DFT results

SCAN gives Sr₂ZrTiO₆ (space group P4/mmm) (remark: doubtful: it includes the strain energy of another functional's geometry) an enthalpy of formation of -3.57 eV per atom. r2SCAN meta-GGA gives HfZr2TiN4 (space group Pmm2) (+1.5% biaxial strain in the (001) plane) a d_max from Ti to its first coordination shell of 2.286 Å and a (001) out-of-plane strain of -0.999 %. PET-OMat-S (machine-learned potential) gives TiMoN₂ (space group P3̄m1) a bulk modulus of 299 GPa. GGA-PBE predicts that Y₂Sc₄AlN₇ (space group Imm2) (ε_[100] = +1%, uniaxial) has a d_max from N to its first coordination shell of 2.399 Å and a mean transverse normal strain of -0.188 %. r2SCAN+D3(BJ) gives GeSe2 (space group Ibam) (on the lattice of SiSe2) a directional harmonic mean hole mass ⟨1/mh*⟩⁻¹ of 1.452 m_0. RPBE predicts that Sr₂HfTiO₆ (space group P4/mbm) (remark: doubtful: it includes the strain energy of another functional's geometry) has a total-energy difference E − E(ordered I4/m) of 0.317 meV per atom. MEAM (force field) gives MnFe₂Co (space group P6̄m2) a wavenumber of the lowest-lying optical phonon at the Brillouin zone centre (negative if imaginary) of 85.09 cm^-1. GW (G0W0@PBE) gives strontium zirconate (space group R3m) a theoretical Eg of 5.03 eV. GGA-PBE gives AgBiPI (space group Pm) (external pressure of 1.5 GPa) a V/N of 27.1 Å3/atom. MACE-MPA-0 (machine-learned potential) gives NaTl₃ (space group Pm3̄m) an enthalpy of formation of -0.08 eV per atom. GGA-PBE gives Ga₆Al₂NP₇ (space group Pm) (biaxial ε∥ = +0.8%, (100) plane) a V/N of 19.7 Å3/atom. MACE-MPA-0 (machine-learned potential) gives Sr₂MgB₂O₆ (space group C2/m) a V/N of 11.8 Å3/atom. In the lab, it shows a volume of 11.35 Å³/atom (113 K, diffraction).